Calculated properties

Co2Si (dicobalt silicide) [P-62m, no. 189] (cell parameters taken from Pd2Si) was studied in BEEF-vdW, where its calculated band gap equals 0.0 eV. Experiment gives unstrained Co2Si (Pnma) a band gap of 0 eV (metallic, no gap).
Within DFT-r2SCAN, BaBiBS4 [C2/m, no. 12] (remark: without LO-TO splitting) is found to have a top optical phonon of 906 cm-1.
Within OFR2, TiSi (titanium monosilicide) [P4/mmm, no. 123] (cell parameters taken from TiAl) is found to have a density of states within about 0.2 eV of the Fermi level of 0.557 states/eV per atom.
MgSc3Ru2 [P4/mmm] was studied in DFT-PBEsol, where its energy of formation equals -0.4 eV/atom.
Ir2CuAl4 [R-3m, no. 166] (shear strain of +0.75% between the [1-100] and [11-20] directions) was studied in DFT-PBEsol (remark: without LO-TO splitting), where its top optical phonon equals 367 cm-1.
ordered Cd2Sn0.5Ge0.5O4 [C2/m, no. 12] (+0.5% isotropic strain within the (010) plane) was studied in MACE-MPA-0 (machine-learned potential), where its lowest optical phonon at the zone centre (negative if imaginary) equals 65.98 cm⁻¹.
Within DFT-PBEsol, Mg6TiO8 [Fm-3m, no. 225] is found to have an elastic constant C44 of 118.6 GPa, a Poisson's ratio (Hill average) of 0.208, a longitudinal speed of sound in a polycrystal of 8.810 km/s, a transverse speed of sound in a polycrystal of 5.348 km/s and an elastic Debye temperature of 816.5 K.
MgIn2SnAs4 [I-42m, no. 121] (under biaxial strain of +1.5% in the (001) plane, other dimensions fixed) was studied in DFT (LDA), where its energy relative to the unstrained cell equals 4.367 meV/atom and its mean in-plane stress, positive in tension equals 1.729 GPa.
Within r²SCAN+D3(BJ)-ATM, Zn5S4Te [R3m] is found to have a calculated band gap of 0.7 eV.
ordered Ba1.5Sr0.5PbS4 [C2, no. 5] was studied in DFT-r2SCAN, where its energy of formation equals -1.5 eV/atom.
ZnV2O6 (zinc metavanadate) [Amm2, no. 38] (-1% isotropic strain within the (001) plane) was studied in DFT-r2SCAN, where its longest distance from V to its first shell of neighbours equals 1.839 Å and its strain normal to the (001) plane equals 1.055 %.
Within DFT-PBEsol, CaSrAgGa [F-43m, no. 216] (remark: without LO-TO splitting) is found to have a top optical phonon of 162 cm-1.
Within SevenNet-0 (machine-learned potential), Ga2SSe2 [Cm, no. 8] is found to have a volume of 25 Å³/atom.
ZrZnGa [C2/m, no. 12] was studied in DFT-HSE06, where its energy of formation equals -0.5 eV/atom.
Within HSE06+BSE, Lu3YO6 [P3m1, no. 156] (cell parameters taken from La3YO6) is found to have a refractive index at 589 nm with excitons of 2.182.
Within DFT (LDA), ordered SnS0.2Se0.4Te0.4 [R3m, no. 160] is found to have a volume of 27 Å³/atom.
MoPt [P-6m2, no. 187] was studied in DFT-PBEsol, where its density of states within about 0.2 eV of the Fermi level equals 0.750 states/eV per atom, its mean Fermi velocity equals 5.710 10⁵ m/s, its Drude plasma energy (mean over directions) equals 7.027 eV, its Drude plasma energy (in the basal plane) equals 7.197 eV, its Drude plasma energy (along c) equals 6.673 eV and its resistivity times mean free path, ρλ (mean over directions) equals 6.388 10⁻¹⁶ Ω m².
Ag2AlGaO4 [P-3m1] (1 + 1 superlattice) was studied in DFT-PBEsol, where its calculated band gap equals 1.1 eV.
Within SCAN+rVV10, RbNa4AuP2 [R-3m, no. 166] is found to have a hole mass (harmonic mean over directions) of 0.614 m_e.
Within BLYP, SrTiP2O8 [P-3, no. 147] (remark: doubtful) is found to have a hole mass (harmonic mean over directions) of 1.970 m_e.
Within DFT-PBEsol, In3GaP2As2 [Amm2] (+3.38% shear strain between [100] and [010]) is found to have an energy relative to the unstrained cell of 1.899 meV/atom and a shear stress of 0.705 GPa.
Within DFT-r2SCAN, zinc-blende Si0.5Ge0.5 (+1.2% isotropic strain within the (111) plane) is found to have a lattice constant a of 5.581 Å, a density of 3.850 g/cm³, a mean distance to the nearest neighbour of 2.403 Å, a shortest distance from Ge to its first shell of neighbours of 2.403 Å, a longest distance from Ge to its first shell of neighbours of 2.421 Å and a strain normal to the (111) plane of -0.408 %.
NaGaGeO4 [I-4] was studied in r²SCAN+rVV10, where its calculated band gap equals 4.0 eV.
Within SevenNet-0 (machine-learned potential), V3B2 [P4/mbm, no. 127] is found to have a volume of 10 Å³/atom. Measurements on it find a volume of 10.02 Å³/atom (diffraction).